Computed values

At the r2SCAN+D3 level, BaMn2Sb2 (I4/mmm) (remark: D3 may have made this false) shows a spin moment of Mn of 4.12 μB. Experiment gives BaMn2Sb2 (I4/mmm) an ordered moment of 3.83 μB (tetragonal ThCr2Si2-type, single crystal, for Mn, 6 K, single-crystal neutron diffraction).
At the PBEsol level, delta-SnAu (P63/mmc) shows an energy of formation of -0.20 eV per atom. Experimentally, it has a formation enthalpy of -30.5 kJ/mol (hexagonal, 298 K).
At the vdW-DF3-opt2 level, B2 AgMg (Pm-3m) shows a volume of 18.0 Å³ per atom. Experimentally, it has a volume of 18.16 Å³/atom (diffraction).
According to PET-OMATPES (a learned potential that was trained on r2SCAN), at its own relaxed structure and not DFT's, L12-ordered IrMn3 has an energy of formation of -0.35 eV per atom.
At the AM05 level, MAX-phase GaTi2N shows an elastic constant C33 of 302 GPa, an elastic constant C44 of 130 GPa and an elastic constant C66 of 120 GPa.
At the LDA level, L12 trinickel aluminide shows an elastic constant C33 of 286 GPa, an elastic constant C44 of 152 GPa and an elastic constant C66 of 152 GPa. As measured, it has a C44 of 120 GPa (γ').
At the HSE06+D3 level, 211 MAX phase vanadium aluminium carbide shows a Debye temperature of 789 K. In the lab, V2AlC (P63/mmc) shows a Debye temperature of 658 K (polycrystal, calorimetric, low-temperature heat capacity).
At the rev-vdW-DF2 level, orthorhombic Pd(IO3)2 (palladium(II) iodate) (Pbca) shows a calculated least direct gap of 1.14 eV.
According to PBEsol, cubic YbTe (ytterbium(II) telluride) (Fm-3m) has an isotropic shear modulus of 31.2 GPa, an isotropic Young's modulus of 75.9 GPa, an isotropic Poisson's ratio of 0.217, an elastic constant C11 of 122 GPa, an elastic constant C12 of 5.9 GPa and an elastic constant C13 of 5.9 GPa.
According to rev-vdW-DF2, fluorite europous fluoride has a net moment of 2.33 μB per atom.
At the rev-vdW-DF2 level, tetragonal Cs2Hg6S7 (cesium mercury sulfide) (P42nm) shows a lattice constant a of 14.104 Å and a lattice constant c of 4.199 Å. As measured, it has a = 13.958, c = 4.159 Å (tetragonal).
At the G0W0@r2SCAN level, NbBr5 (P-1) (on the r2SCAN+rVV10 structure) shows a calculated least direct gap of 3.05 eV.
At the PBEsol level, orpiment (arsenious sulfide) shows a calculated least direct gap of 1.76 eV. Experimentally, As2S3 (phase not stated) has a smallest direct gap of 2.9 eV (single crystal, 10 K, strong direct-transition edge, optical absorption).
According to BLYP, benitoite-type TiBaSi3O9 has an isotropic shear modulus of 55.9 GPa, an isotropic Young's modulus of 142 GPa, an isotropic Poisson's ratio of 0.271, an elastic constant C11 of 172 GPa, an elastic constant C12 of 57.8 GPa and an elastic constant C13 of 69.3 GPa.
At the r2SCAN+D3 level, rhombohedral Na3Li(SO4)2·6H2O (R3c) shows a lattice constant a of 8.312 Å and a lattice constant c of 29.808 Å. In the lab, it shows a = 8.44, c = 30.19 Å.
At the optB88-vdW level, D03 trimanganese silicide shows an energy of formation of -0.28 eV per atom. Experiment gives it a formation enthalpy of -110.5 kJ/mol (cubic, 298 K).
According to r2SCAN, cubic aluminium arsenide has a volume of 22.9 Å³ per atom. Experiment gives AlAs (F-43m) a volume of 22.67 Å³/atom (diffraction).
At the RPBE level, UO2 (Fm-3m) shows an elastic constant C33 of 355 GPa, an elastic constant C44 of 58.9 GPa and an elastic constant C66 of 58.9 GPa. In the lab, UO2 (Fm-3m) shows a C44 of 64 GPa (fluorite, single crystal).
According to revPBE, monoclinic chromic chloride (remark: it relaxed far from the starting structure) has a net moment of 0.75 μB per atom. As measured, CrCl3 (rhombohedral low-temperature phase, R-3) has a saturation moment per atom of 0.75 μB (in a saturating field, 2 K, magnetization).
At the PBE+D3 level, tetragonal Hf2Au intermetallic (I4/mmm) shows an energy of formation of -0.44 eV per atom.
According to revPBE+D3, orthorhombic CsGeB3O7 (Pna21) has a lattice constant a of 9.688 Å, a lattice constant b of 9.914 Å and a lattice constant c of 7.067 Å. When it is measured, a = 9.542, b = 9.823, c = 7.009 Å (293 K, diffraction, on the paper's own axes).
According to AFQMC, Na2SO3 (P-3) (on the r2SCAN structure) has a cohesive energy of 4.07 eV per atom. In experiments on it, the cohesive energy is 2364 kJ/mol (enthalpy of atomisation at 298.15 K).
At the r2SCAN level, TiAl3-type Pt3V shows an energy of formation of -0.52 eV per atom. As measured, Pt3V (I4/mmm) has a formation enthalpy of -110 kJ/mol (direct synthesis calorimetry at 1473 K).
According to PBEsol, LaNi (Cmcm) has a volume of 21.7 Å³ per atom.
According to LAK, orthorhombic CsB3O5 (caesium triborate) (P212121) has a lattice constant a of 6.181 Å, a lattice constant b of 8.518 Å and a lattice constant c of 9.271 Å. Experimentally, it has a = 6.213, b = 8.521, c = 9.17 Å (diffraction, on the paper's own axes).
At the vdW-DF-cx level, barite-type barium chromate(VI) shows an elastic constant C33 of 104 GPa, an elastic constant C44 of 1.2 GPa and an elastic constant C66 of 17.9 GPa.
According to revPBE, double perovskite EuBa2SbO6 has a lattice constant a of 8.653 Å. In the lab, it shows a = 8.489 Å.
At the revPBE level, Ba2GdInSe5 (Cmc21) (remark: in its own antiferromagnetic order) shows a net moment of 0.00 μB per atom.
At the r2SCAN+D3 level, half-Heusler titanium nickel stannide (F-43m) shows a volume of 16.9 Å³ per atom. As measured, TiNiSn (F-43m) has a volume of 17.47 Å³/atom (diffraction).
According to HSE06, corrected for spin-orbit coupling, Th3P4-type La3Te4 has a calculated band gap of 0.00 eV.
According to HSE06 with spin-orbit coupling, orthorhombic Ba2BiInS5 (barium bismuth indium sulfide) (Cmc21) (structure from r2SCAN with the rVV10 vdW correction) has a calculated band gap of 2.05 eV. Experimentally, Ba2BiInS5 (Cmc21) has an optical gap of 1.55 eV (powder, 298 K, diffuse reflectance).
According to r2SCAN+D3, D023 hafnium trialuminide (I4/mmm) has a volume of 16.6 Å³ per atom.